Computed values

In experiments on BaMgF4 (Cmc21), the volume is 14.50 Å³/atom (200 K, diffraction). We ran PET-MAD-S 1.6 (machine-learned potential) on barium magnesium fluoride (#123) and found that its volume is 14.4 Å³/atom.
Experimentally, unstrained MgF2 (P42/mnm) has a density of 3.2 g/cm³ (polycrystal, hot-pressed). Experimentally, unstrained MgF2 (tetragonal, P42/mnm) has a = 4.621 Å. We ran PBE on rutile MgF2 (P42/mnm) (-0.8% biaxial strain in the (001) plane) and found that its lattice constant a is 4.647 Å, its lattice constant c is 3.100 Å, its density is 3.091 g/cm³, its mean distance to the nearest neighbour is 1.994 Å, its shortest distance from Mg to its first shell of neighbours is 1.994 Å and its longest distance from Mg to its first shell of neighbours is 2.018 Å.